formula & symmetry & case & measured & functional & remark & result \\
\hline
gamma-InSe & R3m & - & - & PBE+D3(BJ) & - & G_Hill 14.90 GPa; Young's modulus (Voigt–Reuss–Hill average) 37.74 GPa; ΔE relative to P-6m2 -0.50 meV/atom \\
lanthanum arsenide (LaAs) & P63/mmc & started as wurtzite & - & HSE06+D3(BJ)+SOC & - & computed minimum direct band gap 0.840 eV \\
ordered In0.25Ga0.75P0.5Sb0.5 & R3m & - & - & PBE & - & D(E) averaged from about 0.2 eV below to about 0.2 eV above EF 0.035 states/eV per atom \\
In2NAs & P-4m2 & - & - & r²SCAN & - & G_Hill 33.53 GPa; Young's modulus (Voigt–Reuss–Hill average) 89.14 GPa; elastic tensor component C11 143.3 GPa; elastic tensor component C12 59.25 GPa; elastic tensor component C13 72.05 GPa; elastic tensor component C33 98.43 GPa \\
Mo2SSe3 & P3m1 & +1.2% uniaxial strain along [0001] & - & r²SCAN & - & electron effective mass m* 0.65 m_0 \\
rock-salt AgCl & Fm-3m & +0.8% biaxial strain in the (111) plane & - & GFN1-xTB (tight binding) & - & ΔE vs. the undeformed cell 0.132 meV/atom; ⟨σ∥⟩ (tension positive) 0.117 GPa \\
NiAs-type PtSb & P63/mmc & - & - & PET-OMAD-S (machine-learned potential) & - & frequency of the lowest Γ-point optical mode (negative values denote imaginary frequencies) 51.45 cm⁻¹ \\
SbNiS3 & C2/m & - & - & LDA & - & mean atomic volume 18.5 Å^3/atom \\
In4AlGaSe3S3 & Cm & +2% biaxial strain in the (001) plane, other dimensions held & - & LDA & - & computed energy band gap 1.05 eV \\
tantalum niobium tungsten oxide (Ta2NbWO8) & C2/m & C2/m order & - & PBE & - & a-axis length 9.985 Å; lattice constant b 5.704 Å; cell parameter along the c axis 4.988 Å; calculated density 8.963 g/cc; ⟨dNN⟩ 2.019 Å \\
barium lead niobium oxide (BaPbNb2O6) & P4/mmm & - & - & LDA & - & ΔHf -2.88 eV/atom \\
hexagonal BN & - & +1% biaxial strain in the (0001) plane & - & LDA & doubtful & directionally averaged hole effective mass (harmonic mean) 0.914 m_0 \\
lithium niobium chloride (LiNbCl6) & R-3 & -1.6% uniaxial strain along [0001] & - & PBEsol & - & computed energy band gap 1.99 eV \\
ZnIn2Se4 & I-4 & -1% biaxial strain in the (001) plane & - & PBE & - & perpendicular strain ε⊥ along the (001) normal 0.951 % \\
cobalt manganese oxide (CoMnO2) & R-3m & - & - & RPBE & - & magnetic moment per atom 0.50 Bohr magnetons per atom \\
Hf2Zr3O10 & I4/mmm & - & - & PBEsol & - & frequency of the lowest Γ-point optical mode (negative values denote imaginary frequencies) 68.07 cm⁻¹ \\
Fe2Ni & Fd-3m & - & - & PBE & doubtful & ΔE relative to I4/mmm 185.0 meV/atom \\
magnesium hafnium oxide (MgHfO3) & Pnma & - & - & MACE-MPA-0 (machine-learned potential) & - & bulk modulus 171 GPa \\
lithium bismuth niobium oxide (Li2BiNbO6) & R3 & -1.5% biaxial strain in the (0001) plane, other dimensions held & - & PBE0@PBE & - & computed minimum direct band gap 4.090 eV \\
Cu3Sn intermetallic & P63/mmc & +3% uniaxial strain along [1-100] & - & LDA & - & frequency of the lowest Γ-point optical mode (negative values denote imaginary frequencies) 83.83 cm⁻¹ \\
aluminum hafnium zirconium carbide (Al4HfZrC5) & R3m & -1% biaxial strain in the (0001) plane & - & SevenNet-l3i5 (machine-learned potential) & - & ΔE vs. the undeformed cell 3.240 meV/atom; ⟨σ∥⟩ (tension positive) -4.365 GPa \\
molybdenum iron boride (MoFeB8) & C2/m & - & - & PBE & - & a-axis length 7.359 Å; lattice constant b 3.006 Å; cell parameter along the c axis 7.281 Å; calculated density 4.967 g/cc; ⟨dNN⟩ 1.808 Å; angle β between the conventional lattice vectors a and c 98.44 degrees \\
antifluorite Li2S & Fm-3m & - & - & MACE-MPA-0 (machine-learned potential) & - & frequency of the lowest Γ-point optical mode (negative values denote imaginary frequencies) 303.3 cm⁻¹ \\
Li2Zn & I4/mmm & - & - & PBE & doubtful & ⟨dNN⟩ 2.787 Å \\
ZrGeO4 & Cmmm & - & ZrGeO4 (I41/a): volume = 10.41 Å³/atom (diffraction) & SevenNet-0 (machine-learned potential) & - & mean atomic volume 11.5 Å^3/atom \\
GeTiO4 & P312 & +1% biaxial strain in the (0001) plane & - & AM05 & doubtful & directionally averaged hole effective mass (harmonic mean) 2.371 m_0 \\
NiCuAl2 intermetallic & Imm2 & +1% uniaxial strain along [001], other dimensions held & - & PW91 & - & D(E) averaged from about 0.2 eV below to about 0.2 eV above EF 0.374 states/eV per atom; mean Fermi speed 6.839 10⁵ m/s \\
CoCu intermetallic & Cmmm & at 10 GPa & - & MEAM (force field) & doubtful: it relaxed to a cell whose proportions differ from the given one's by over 8% & mean atomic volume 11.2 Å^3/atom \\
monoclinic NaOH & P21/m & +2% biaxial strain in the (001) plane, other dimensions held & - & PBEsol & - & ⟨dNN⟩ 1.416 Å; shortest H nearest-neighbour distance 0.978 Å; d_max from H to its first coordination shell 0.978 Å \\
Ru3Sb & Pmmn & - & - & PBEsol & - & bulk modulus 260 GPa \\
Sn2AsI & Pmc21 & -2.4% uniaxial strain along [001] & - & rev-vdW-DF2 & - & D(E) averaged from about 0.2 eV below to about 0.2 eV above EF 0.215 states/eV per atom; ΔE vs. the undeformed cell 1.711 meV/atom; stress along the uniaxial loading direction (positive for tension) -0.725 GPa \\
NaLaTi2O6 & P4/mmm & - & - & MACE-MPA-0 (machine-learned potential) & - & frequency of the lowest Γ-point optical mode (negative values denote imaginary frequencies) -40.25 cm⁻¹ \\